DFT results

Calculations on rhombohedral yttrium carbide Y3C2 [R-3m, #166] (at p = 0.5 GPa) with DFT-r2SCAN yield a unit-cell edge length a of 3.624 angstrom, a c of 28.06 angstrom, a density of 4.538 g/cm^3, a mean distance to the closest neighbouring atom of 2.431 angstrom, a distance from carbon to the closest atom in its first coordination shell of 2.382 angstrom and a maximum first-shell bond length around carbon of 2.630 angstrom.
Calculations on tetragonal intermetallic V3Al2 [P4/mbm, #127] (at p = 10 GPa) with DFT-r2SCAN yield a unit-cell edge length a of 6.524 angstrom, a c of 3.158 angstrom, a density of 5.109 g/cm^3, a mean distance to the closest neighbouring atom of 2.439 angstrom and a mean distance between the V site and its first-shell neighbors of 2.678 angstrom.
With r²SCAN+D3(BJ), we obtain for monoclinic C10H8I2N2Pt [C2/c, #15] (at p = 2 GPa) a unit-cell edge length a of 16.56 angstrom, a lattice parameter b of 9.585 angstrom, a c of 7.023 angstrom, a density of 3.808 g/cm^3, a mean distance to the closest neighbouring atom of 1.300 angstrom and a distance from nitrogen to the closest atom in its first coordination shell of 1.340 angstrom.
Calculations on Bi4SSeTe4 [R3m] (-1% uniaxial strain along [11-20]) with r²SCAN+rVV10 yield a unit-cell edge length a of 4.286 angstrom, a c of 61.24 angstrom, a density of 7.497 g/cm^3, a mean distance to the closest neighbouring atom of 3.020 angstrom, a distance from sulfur to the closest atom in its first coordination shell of 3.008 angstrom and a maximum first-shell bond length around sulfur of 3.029 angstrom.
With DFT-r2SCAN, we obtain for trigonal ordered Sr0.5Ca0.5AuGa [P-3m1, #164] (under uniaxial strain of -3% in the [0001] direction) a unit-cell edge length a of 4.596 angstrom, a c of 7.499 angstrom, a density of 8.001 g/cm^3, a mean distance to the closest neighbouring atom of 2.854 angstrom, a distance from calcium to the closest atom in its first coordination shell of 3.110 angstrom and a maximum first-shell bond length around calcium of 3.115 angstrom.
With HSE06+D3, we obtain for monoclinic C5FeO5 [C2/c, #15] (at p = 1.5 GPa) a unit-cell edge length a of 11.32 angstrom, a lattice parameter b of 6.512 angstrom, a c of 8.920 angstrom, a density of 2.084 g/cm^3, a mean distance to the closest neighbouring atom of 1.201 angstrom and a distance from iron to the closest atom in its first coordination shell of 1.775 angstrom. Measurements on C5FeO5 (C2/c) find a = 11.71, b = 6.8, c = 9.28 Å (X-ray diffraction, on the paper's own axes).
Calculations on AlB2-type CrB2 (biaxially strained by -1% in the (0001) plane) with DFT-PBEsol yield a unit-cell edge length a of 2.923 angstrom, a c of 2.979 angstrom, a density of 5.544 g/cm^3, a mean distance to the closest neighbouring atom of 1.876 angstrom, a distance from chromium to the closest atom in its first coordination shell of 2.251 angstrom and a maximum first-shell bond length around chromium of 2.251 angstrom. Experiment gives unstrained CrB2 (P6/mmm) a = 2.972, c = 3.083 Å (single crystal, single-crystal neutron diffraction) and a density of 5.22 g/cm³ (pycnometry).
Calculations on monoclinic tantalum ruthenium oxide TaRu3O8 [C2/m, #12] (at p = 5 GPa) with DFT-PBEsol yield a unit-cell edge length a of 9.134 angstrom, a lattice parameter b of 6.044 angstrom, a c of 4.583 angstrom, a density of 8.037 g/cm^3, a mean distance to the closest neighbouring atom of 1.948 angstrom and an average distance from the Ta site to its 6 nearest neighbors of 1.979 angstrom.
With DFT-r2SCAN, we obtain for LaNiCuSi2 [P4/nmm] (+1% biaxial strain in the (001) plane) a unit-cell edge length a of 4.156 angstrom, a c of 9.656 angstrom, a density of 6.319 g/cm^3, a mean distance to the closest neighbouring atom of 2.543 angstrom, a distance from copper to the closest atom in its first coordination shell of 2.461 angstrom and a maximum first-shell bond length around copper of 2.461 angstrom.
With r²SCAN+D3(BJ), we obtain for C9H5N [P-1] (at 0.5 GPa) a unit-cell edge length a of 3.689 angstrom, a lattice parameter b of 8.651 angstrom, a c of 10.10 angstrom, a density of 1.358 g/cm^3, a mean distance to the closest neighbouring atom of 1.147 angstrom and a distance from carbon to the closest atom in its first coordination shell of 1.080 angstrom.
With DFT-r2SCAN, we obtain for BeCu3S4 [P-43m] a unit-cell edge length a of 5.091 angstrom, a density of 4.126 g/cm^3 and a mean distance to the closest neighbouring atom of 2.147 angstrom.
With HSE06+D3, we obtain for rhombohedral AsCl3 [R-3, #148] (at p = 3 GPa) a unit-cell edge length a of 6.171 angstrom, a c of 18.29 angstrom, a density of 2.994 g/cm^3, a mean distance to the closest neighbouring atom of 2.194 angstrom, a distance from arsenic to the closest atom in its first coordination shell of 2.194 angstrom and a maximum first-shell bond length around arsenic of 2.194 angstrom.
Calculations on rhombohedral barium strontium ruthenium oxide Ba2SrRu3O9 [R-3m, #166] with DFT-r2SCAN yield a unit-cell edge length a of 5.696 angstrom, a c of 21.52 angstrom, a density of 6.669 g/cm^3, a mean distance to the closest neighbouring atom of 2.155 angstrom, a distance from strontium to the closest atom in its first coordination shell of 2.848 angstrom and a maximum first-shell bond length around strontium of 2.885 angstrom.
With DFT-r2SCAN, we obtain for monoclinic intermetallic Hf3Ta2Co2 [C2/m, #12] a unit-cell edge length a of 10.83 angstrom, a lattice parameter b of 3.091 angstrom, a c of 8.016 angstrom, a density of 13.87 g/cm^3, a mean distance to the closest neighbouring atom of 2.550 angstrom and a β (conventional cell) of 115.0 degrees.
With DFT-r2SCAN, we obtain for orthorhombic intermetallic RuCo4Al5 [Cmmm, #65] (biaxially strained by -1.6% in the (001) plane) a unit-cell edge length a of 3.966 angstrom, a lattice parameter b of 19.82 angstrom, a c of 2.917 angstrom, a density of 6.832 g/cm^3, a mean distance to the closest neighbouring atom of 2.430 angstrom and a distance from ruthenium to the closest atom in its first coordination shell of 2.461 angstrom.
Calculations on monoclinic ordered Cd0.2Zn0.8Se0.2Te0.8 [Cm, #8] with DFT-r2SCAN yield a unit-cell edge length a of 7.479 angstrom, a lattice parameter b of 4.320 angstrom, a c of 17.89 angstrom, a density of 5.587 g/cm^3, a mean distance to the closest neighbouring atom of 2.610 angstrom and a β (conventional cell) of 97.97 degrees.
Calculations on orthorhombic Zn5CdSiO8 [Immm, #71] with DFT-r2SCAN yield a unit-cell edge length a of 5.962 angstrom, a lattice parameter b of 6.193 angstrom, a c of 8.604 angstrom, a density of 6.224 g/cm^3 and a mean distance to the closest neighbouring atom of 1.985 angstrom.
With DFT-HSE06, we obtain for rhombohedral sodium indium iodide NaIn4I5 [R-3m, #166] (biaxially strained by +3.6% in the (0001) plane) a unit-cell edge length a of 5.052 angstrom, a c of 58.08 angstrom, a density of 4.335 g/cm^3, a mean distance to the closest neighbouring atom of 3.482 angstrom, a distance from sodium to the closest atom in its first coordination shell of 3.373 angstrom and a maximum first-shell bond length around sodium of 3.373 angstrom.
With DFT-PBEsol, we obtain for rhombohedral intermetallic TaNb2Co8Al [R3m, #160] (FM state) a unit-cell edge length a of 4.665 angstrom, a c of 22.87 angstrom, a density of 10.00 g/cm^3 and a mean distance to the closest neighbouring atom of 2.441 angstrom.
With r²SCAN+D3(BJ), we obtain for orthorhombic CuO2F [C2221, #20] (remark: doubtful) a unit-cell edge length a of 5.692 angstrom.
With rVV10, we obtain for triclinic C17H22O5S [P1, #1] (at p = 6 GPa) a unit-cell edge length a of 6.804 angstrom, a lattice parameter b of 7.488 angstrom, a c of 8.043 angstrom, a density of 1.728 g/cm^3, a mean distance to the closest neighbouring atom of 1.156 angstrom and a distance from sulfur to the closest atom in its first coordination shell of 1.824 angstrom. Measurements on C17H22O5S (P1) find a = 7.61, b = 8.278, c = 8.347 Å (single crystal, 100 K, single-crystal X-ray diffraction, on the paper's own axes).
With r²SCAN+D3(BJ), we obtain for C24H12 [P21/c] (at 2 GPa) a unit-cell edge length a of 9.622 angstrom, a c of 15.06 angstrom, a density of 1.631 g/cm^3, a mean distance to the closest neighbouring atom of 1.192 angstrom, a distance from carbon to the closest atom in its first coordination shell of 1.078 angstrom and a maximum first-shell bond length around carbon of 1.417 angstrom. In the lab, C24H12 (P21/c) shows a = 10.085, b = 4.691 Å (single crystal, 295 K, single-crystal X-ray diffraction, on the paper's own axes).
Calculations on monoclinic ordered Hf0.5Ti0.5PtS4 [P2/m, #10] with rev-vdW-DF2 yield a unit-cell edge length a of 8.003 angstrom, a lattice parameter b of 3.550 angstrom, a c of 8.307 angstrom, a density of 6.144 g/cm^3, a mean distance to the closest neighbouring atom of 2.433 angstrom and a β (conventional cell) of 91.55 degrees.
With DFT-HSE06, we obtain for orthorhombic ordered Ga0.75Al0.25P0.5As0.5 [Fmm2, #42] (biaxially strained by +1% in the (100) plane) a unit-cell edge length a of 7.832 angstrom, a lattice parameter b of 7.951 angstrom, a c of 11.25 angstrom, a density of 4.247 g/cm^3, a mean distance to the closest neighbouring atom of 2.406 angstrom and a distance from phosphorus to the closest atom in its first coordination shell of 2.391 angstrom.